First-principles data

compound, symmetry, system, theory, remark, ω_max(Γ) [cm-1], observed
CsCl-type LuHg, Pm-3m, -, PET-OMAD-S (machine-learned potential), without LO-TO splitting, 87, -
CsK₃AuCl₃, #221, -, PBEsol, without LO-TO splitting, 155, -
YRhH₆, #166, -, SevenNet-0 (machine-learned potential), without LO-TO splitting, 1790, -
Ni₂AuGa, #123, -, PET-OMat-S (machine-learned potential), without LO-TO splitting, 229, -
Mg₂CdHg₄S₇, #160, -, PET-MAD-S 1.6+D3(BJ) (machine-learned potential), without LO-TO splitting, 377, -
Zr₂RuIn, #123, keeping the Zr₂FeIn lattice, PBEsol, without LO-TO splitting, 222, -
TiPt₂S₃Se₃, #8, -, rVV10, without LO-TO splitting, 377, -
cobalt carbodiimide, #194, "(0001) plane strained biaxially by -3%, remaining dimensions unchanged", PBEsol, without LO-TO splitting, 1977, -
ZrIr₅P, #123, -, PBEsol, without LO-TO splitting, 351, -
GaIn₄As₃P₂, #160, -, PBEsol, without LO-TO splitting, 319, -
trirutile MgBi₂O₆, -, "biaxial ε∥ = +0.5%, (001) plane", PET-OMat-S (machine-learned potential), without LO-TO splitting, 614, -
L12 Ni3Sn, Pm-3m, -1.5% biaxial strain in the (001) plane, PET-MAD-S 1.6 (machine-learned potential), without LO-TO splitting, 265, -
PbSnTe₂, #160, +2.4% uniaxial strain parallel to [11̄00], PBEsol, without LO-TO splitting, 126, "unstrained Pb0.5Sn0.5Te (alloy, cubic rocksalt, Fm-3m): highest zone-centre phonon = 29.04 cm⁻¹ (5 K, inelastic neutron scattering)"
BaLa₂Se₃, #164, +1.2% [112̄0]/[0001] shear strain, r²SCAN, without LO-TO splitting, 180, -
BaEu₄Y, #123, -, PBEsol, without LO-TO splitting, 109, -
PdNi₂Al, #123, -0.5% uniaxial strain parallel to [001], EAM (force field), without LO-TO splitting, 301, -
TiWCoCu, #47, +2% uniaxial strain parallel to [001], PBEsol, without LO-TO splitting, 328, -
Zr₂Ta₂SiGe, #74, "biaxial ε∥ = +1%, (001) plane", PBEsol, without LO-TO splitting, 346, -
MnFeAl₂, #123, "biaxial ε∥ = +2%, (100) plane", r²SCAN, without LO-TO splitting, 361, -
Cd₂HgS₂Te, #44, -, r²SCAN, without LO-TO splitting, 260, -
Mg₂AgInTe₄, #121, -, r²SCAN, without LO-TO splitting, 254, -
Ti2TaMo3, Cmmm, +2% uniaxial strain along [100], HSE06, without LO-TO splitting, 267, -
selenium dioxide, #43, -, r²SCAN, without LO-TO splitting, 852, -
CoIr₃Sb₄Se₄, #146, keeping the CoIr₃Sb₄Te₄ lattice, PBEsol, without LO-TO splitting, 215, -